Computed values

We ran PBEsol on SiGe in Amm2 (under +1.5% of biaxial strain in the (10-10) plane) and found that its lattice constant a is 13.06 Å, its lattice constant b is 3.981 Å and its lattice constant c is 6.744 Å.
We ran PBEsol on Zn2Pt3Si in R-3m and found that its shear modulus (Hill average) is 55.89 GPa, its Young's modulus (Hill average) is 152.4 GPa, its elastic constant C11 is 291.9 GPa, its elastic constant C12 is 133.0 GPa, its elastic constant C13 is 125.4 GPa and its elastic constant C33 is 324.3 GPa.
We ran PBEsol on the (100) Ba2PtPd surface in P2_1/m, no. 11 (17.1-Å-thick slab) and found that its surface energy is 0.64 J/m2.
We ran HSE03 on the (10-10) surface of Y3Cu2In3 in P-62m (12.9 Å film) and found that its computed band gap is 0.00 eV.
When LaIr2Ge2 in P4/nmm, no. 129 is calculated with r²SCAN, the density of states within about 0.2 eV of the Fermi level is 0.533 states/eV per atom.
When Hf substituting for Ti in Ti2Ni3Si4 in P21/c (1 in 8) is calculated with r²SCAN+SOC, the density of states within about 0.4 eV of the Fermi level is 0.428 states/eV per atom.
When D024 ZrPd3 in P63/mmc is calculated with r²SCAN+SOC, the computed band gap is 0.00 eV.
We ran r²SCAN+D3(BJ)-ATM+SOC on tantalum-site niobium (site 2 of 2) in HfTi2TaN4 in P3m1, no. 156 (with 25% niobium) and found that its density of states within about 0.4 eV of the Fermi level is 0.363 states/eV per atom.
We ran HSE06 on In4AlN5 in Cm and found that its lattice constant a is 11.39 Å, its lattice constant b is 3.424 Å, its lattice constant c is 8.424 Å, its density is 6.461 g/cm³, its mean distance to the nearest neighbour is 2.049 Å and its β of the conventional cell is 119.5 °.
We ran PET-OMat-S (machine-learned potential) on RuZn3Cd3 in C2/m, no. 12 and found that its bulk modulus is 88 GPa.
When lead-site tin (site 3 of 4) in Pb8S6SeTe in P2/m, no. 10 (1-in-16 replacement) is calculated with PBEsol, the substitution energy is 0.22 eV.
We ran TPSS on Ti5Te4 in I4/m, no. 87 and found that its density of states within about 0.4 eV of the Fermi level is 0.900 states/eV per atom.
When lanthanum-site hafnium in monoclinic LaTaO4 (1-in-4 replacement) is calculated with SevenNet-l3i5 (machine-learned potential), the substitution energy is 1.70 eV.
When the (010) Ag4SiSe4 surface in Cm, no. 8 (13.2-Å-thick slab) is calculated with PBEsol, the work function is 5.38 eV.
When the (010) TaNb2Mo3 surface in Amm2, no. 38 (9.6-Å-thick slab) is calculated with PET-MAD-S 1.6 (machine-learned potential), the surface energy is 3.05 J/m2.
When indium-site gallium in InS in Pnnm, no. 58 (1-in-16 replacement) is calculated with PBEsol (remark: doubtful: it relaxed to a cell whose proportions differ from the given one's by over 8%), the substitution energy is -0.02 eV.
When polonium-site antimony in La2S2Po in P-3m1, no. 164 (1-in-6 replacement) is calculated with PBEsol+D3(BJ) (remark: doubtful), the net spin moment of the cell is 0.413 μB and the largest spin moment on one atom is 0.244 μB.
When the (100) Rb2RuCl5Br surface in I4mm, no. 107 (10.6-Å-thick slab) is calculated with HSEsol, the ionization energy is 7.07 eV.
When TaAu5 in C2/m, no. 12 is calculated with EAM (force field) (remark: doubtful: it relaxed to a cell whose proportions differ from the given one's by over 8%; without LO-TO splitting), the top optical phonon is 126 cm-1.
We ran r²SCAN+D3(BJ)-ATM on lithium-site platinum in Cs2LiPO4 in Cmc2_1, no. 36 (1-in-4 replacement) and found that its net spin moment of the cell is 1 μB and its largest spin moment on one atom is 0.561 μB.
We ran r²SCAN+SOC on the neutral iridium self-interstitial in Sr2ScIr4Ge3 in P-4m2, no. 115 (30 atoms per supercell) and found that its density of states within about 0.4 eV of the Fermi level is 0.418 states/eV per atom.
When the (110) VNi2Ga surface in P4/mmm, no. 123 (3.7-Å-thick slab) is calculated with PBEsol, the surface energy is 2.04 J/m2.
When In2GaAs2Sb in Pm, no. 6 is calculated with PBEsol, the shear modulus (Hill average) is 26.60 GPa, the Young's modulus (Hill average) is 68.52 GPa, the Poisson's ratio (Hill average) is 0.288 and the Vickers hardness (empirical estimate) is 4.017 GPa.
We ran r²SCAN+SOC on zirconium-site scandium in Zr3Au3Cu2 in P-62m, no. 189 (1-in-9 replacement) (remark: doubtful: it includes the strain energy of another functional's geometry) and found that its substitution energy is -0.50 eV.
We ran optB88-vdW on La2CuAl6Si4 in R-3m, no. 166 and found that its density of states within about 0.4 eV of the Fermi level is 0.297 states/eV per atom.
When Y2ScAg3S6 in P31m, no. 157 is calculated with SCAN+rVV10, the energy of formation is -1.54 eV/atom.
When CaGeO3 wollastonite in P-1 is calculated with r²SCAN+rVV10, the energy of formation is -2.57 eV/atom. When it is measured, the formation enthalpy is -1280 kJ/mol (298 K, thermochemical tables).
When the (010) surface of CaBiO3 in P21/c (6.0 Å film) is calculated with HSE06, the computed band gap is 2.27 eV.
When Hf5MnRh4 in P4/mmm is calculated with PBEsol, the bulk modulus is 191 GPa.
When AlIn3Ge4O14 in R-3m, no. 166 is calculated with r²SCAN, the volume is 10.2 Å³/atom.
When Fe3Nb3SO11 in P1, no. 1 (near configuration) is calculated with HSE06 (remark: not the ground state; doubtful: it includes the strain energy of another functional's geometry), the interaction energy of the pair (negative for attraction) is -1.613 eV.
We ran HISS on the (001) CrBr2 surface in P4_2/mnm, no. 136 (5.6-Å-thick slab) and found that its net moment is 1.33 μB/atom.